{"compound": "SnSi₃C₂Ge₂", "space_group": "Pm, monoclinic", "system": "P-on-C substitution (PC) (next to 3 Si and 1 Sn), with 25% phosphorus", "method": "DFT-PBEsol", "lattice constant a [Å]": 5.112, "lattice constant b [Å]": 3.782, "lattice constant c [Å]": 7.288, "mean distance from the doped site to its 4 nearest neighbours [Å]": 2.379, "change in volume per atom [%]": 7.007}
{"compound": "Cd₂Zn₂S₃Se", "space_group": "P3m1, trigonal", "system": "Li-on-Zn substitution (LiZn) (site 1 of 2), 1/8 substitution", "method": "DFT-PBEsol", "lattice constant a [Å]": 3.964, "lattice constant c [Å]": 13.32, "mean distance from the doped site to its 4 nearest neighbours [Å]": 2.419, "change in volume per atom [%]": -0.345}
{"compound": "TiCrSi₂", "space_group": "Imm2, orthorhombic", "method": "DFT-PBEsol", "lattice constant a [Å]": 2.955, "lattice constant b [Å]": 7.769, "lattice constant c [Å]": 4.590, "density [g/cm³]": 4.917, "mean distance to the nearest neighbour [Å]": 2.473, "shortest distance between two atoms [Å]": 2.453}
{"compound": "Zr3Cu4Si2", "space_group": "P-62m", "method": "DFT-PBE", "lattice constant a [Å]": 6.387, "lattice constant c [Å]": 3.994, "experiment": "a = 6.372, c = 3.98 Å (diffraction)"}
{"compound": "GaAl₂B₂As₅", "space_group": "Imm2, orthorhombic", "method": "DFT-PBEsol", "lattice constant a [Å]": 3.710, "lattice constant b [Å]": 3.718, "lattice constant c [Å]": 27.22}
{"compound": "Ga₂AlP₂As", "space_group": "P3m1, trigonal", "system": "In-on-Ga substitution (InGa) (next to 1 As and 3 P), 1/8 substitution", "method": "DFT (LDA)", "lattice constant a [Å]": 3.903, "lattice constant c [Å]": 9.544, "mean distance from the doped site to its 4 nearest neighbours [Å]": 2.512, "change in volume per atom [%]": 1.973}
{"compound": "half-Heusler ZrPtSn", "method": "DFT-r2SCAN", "lattice constant a [Å]": 6.378}
{"compound": "Fe4AsP", "space_group": "P4mm", "system": "Sn substituting for As, 1 in 4", "method": "DFT-PBE", "remark": "not the ground state", "lattice constant a [Å]": 3.590, "lattice constant c [Å]": 5.828, "mean distance from the doped site to its 9 nearest neighbours [Å]": 2.609, "change in volume per atom [%]": 2.563}
{"compound": "ScGa₂YN₄", "space_group": "P4̄2m, tetragonal", "method": "DFT-PBEsol", "lattice constant a [Å]": 4.779, "lattice constant c [Å]": 4.767, "density [g/cm³]": 5.024, "mean distance to the nearest neighbour [Å]": 2.035, "mean distance from Y to its 4 nearest neighbours [Å]": 2.198}
{"compound": "SnSi₆C₇", "space_group": "R3m, rhombohedral", "system": "B-on-C substitution (BC) (site 2 of 7), with 14.3% boron", "method": "DFT-r2SCAN", "lattice constant a [Å]": 3.134, "lattice constant c [Å]": 55.64, "mean distance from the doped site to its 4 nearest neighbours [Å]": 2.131, "change in volume per atom [%]": 1.528}
{"compound": "BaPd₂As₂", "space_group": "P4/mmm, tetragonal", "system": "Sb-on-As substitution (SbAs), with 8.33% antimony", "method": "DFT-r2SCAN", "lattice constant a [Å]": 4.389, "lattice constant c [Å]": 5.859, "mean distance from the doped site to its 6 nearest neighbours [Å]": 2.766, "change in volume per atom [%]": 1.407}
{"compound": "Rb2ZnNiCl6", "space_group": "P-3", "method": "DFT-r2SCAN", "lattice constant a [Å]": 7.001, "lattice constant c [Å]": 5.943}